* Bi1 Te1 U1 (001) in No. 129, 8.9 Å thick film: DFT-LDA (remark: doubtful: it includes the strain energy of another functional's geometry) surface formation energy 0.7 J/m^2
* As3 Cu1 Ge2 (010) in No. 44, 11.8 Å thick film: r2SCAN+SOC work function 4.7 eV
* Se1 Si1 U1 in No. 139, bismuth at the selenium position, dopant: Bi, 25%: DFT (PBEsol) lattice constant a 3.915 Å, unit-cell parameter c 16.20 Å, average distance from the dopant site to its 5 nearest neighbors 2.956 Å, relative change in volume per atom 5.478 %
* Cu2 Ni1 Pt1 in No. 139, neutral nickel-on-copper antisite defect, 32-atom supercell: HISS (remark: doubtful: the cells may be in different spin or electronic states, so their differences needn't come from the stated change) density of states N(E) averaged over approximately E<sub>F</sub> ± 0.4 eV 0.231 states/eV per atom
* Ni4 Pt1 (110) in No. 87, 4.0 Å thick film: r2SCAN meta-GGA magnetization M 0.8 Bohr magnetons per atom
* SrCa3Zn2 in P4mm: HISS calculated energy band gap 0.0 eV
* Al2 Ni1 Pt1 (110) in No. 225, 6.3 Å thick film: r2SCAN meta-GGA density of states N(E) averaged over approximately E<sub>F</sub> ± 0.2 eV 0.410 states/eV per atom
* Ca1 N2 Sn1 in No. 122, phosphorus at the nitrogen position, substitution level 1/16: SCAN+rVV10 calculated maximum bandgap in the neighbourhood of the Fermi energy 1.473 eV, calculated energy separation between the highest filled and lowest empty states 1.473 eV [measured: undoped Ca1 N2 Sn1 (R-3m): band gap 2.3 eV (UV-vis diffuse reflectance)]
* C2 Ni1 Pu1 (010) in No. 38, 9.0 Å thick film: DFT (PBEsol) surface formation energy 2.3 J/m^2
* Cu1 Ga5 Ti4 (101) in No. 83, 13.1 Å thick film: HSE06 hybrid DFT calculated energy band gap 0.0 eV
* TaWCN in P-6m2, (11-20) surface, 7.3 Å film: HISS calculated energy band gap 0.0 eV
* Cd1 I3 in No. 5, bromine at the iodine position (site 2 of 4), substitution level 1/36: optB88-vdW (remark: doubtful: it includes the strain energy of another functional's geometry) substitution energy E<sub>sub</sub> 0.1 eV
* F2 O2 U1, 2D sheet: DFT (PBEsol) lattice constant a 4.191 Å, average distance from each atom to its closest neighbor 2.021 Å, thickness excluding van der Waals radii 3.510 Å, average distance from U to its 2 nearest neighbors 1.755 Å
* Ca1 Cu1 Ga2 Pd1 (100) in No. 119, 8.5 Å thick film: HSE06 hybrid DFT (remark: doubtful) density of states N(E) averaged over approximately E<sub>F</sub> ± 0.2 eV 0.366 states/eV per atom
* Co1 Ge1 Si1 Zr1 in No. 160, arsenic at the silicon position, dopant: As, 12.5%: HSE06 hybrid DFT density of states N(E) averaged over approximately E<sub>F</sub> ± 0.4 eV 0.385 states/eV per atom
* Ga1 N1 Zr2 in No. 194: mBEEF density of states N(E) averaged over approximately E<sub>F</sub> ± 0.4 eV 0.346 states/eV per atom
* Cu1 Mn1 Rb1 Te2 in No. 22: HLE17 largest single-site spin moment (m<sub>max</sub>) 4.430 μ_B
* Co1 O2 Se2 Sr2 Zn1 in No. 8, neutral cobalt-site vacancy, 32-atom supercell: HSE06 hybrid DFT (remark: doubtful) calculated maximum bandgap in the neighbourhood of the Fermi energy 1.969 eV, net magnetic moment of the simulation cell (spin only) 3 μ_B
* tetragonal WO<sub>3</sub> in No. 129, bismuth at the tungsten position, dopant: Bi, 12.5%: r2SCAN meta-GGA (remark: doubtful) unit-cell parameter c 3.934 Å, relative change in volume per atom 2.327 %
* Al6 Co5 Fe1 (010) in No. 65, 6.0 Å thick film: HSE06 hybrid DFT calculated energy band gap 0.0 eV
* Ag4Cu3Pd3 in Cmmm: SevenNet-0 (machine-learned potential) polycrystalline shear modulus in the Voigt-Reuss-Hill approximation 25.15 GPa, VRH-averaged elastic modulus E 70.56 GPa, highest Gamma-point phonon wavenumber of the calculated cell 190.7 cm⁻¹, ν<sub>VRH</sub> 0.403, aggregate compressional wave velocity V<sub>P</sub> 3.894 km s⁻¹, polycrystalline transverse sound velocity 1.573 km s⁻¹
* InAu2Sb in P-6m2, (11-20) surface, 4.3 Å film: MS-B86bl (remark: doubtful) density of states N(E) averaged over approximately E<sub>F</sub> ± 0.2 eV 0.592 states/eV per atom
* Pu2O2S in P-3m1, N substituting for S, 1 in 6: r2SCAN meta-GGA (remark: doubtful: it includes the strain energy of another functional's geometry) substitution energy E<sub>sub</sub> 2.1 eV
* L12 Pd3Sn in Pm-3m, Mo substituting for Sn, 1 in 8: HSE06 hybrid DFT (remark: doubtful: the moment doesn't fit the electron count, so bands are partly filled on this k-mesh) calculated energy separation between the highest filled and lowest empty states 0.000 eV, net magnetic moment of the simulation cell (spin only) 2.25 μ_B, largest single-site spin moment (m<sub>max</sub>) 1.801 μ_B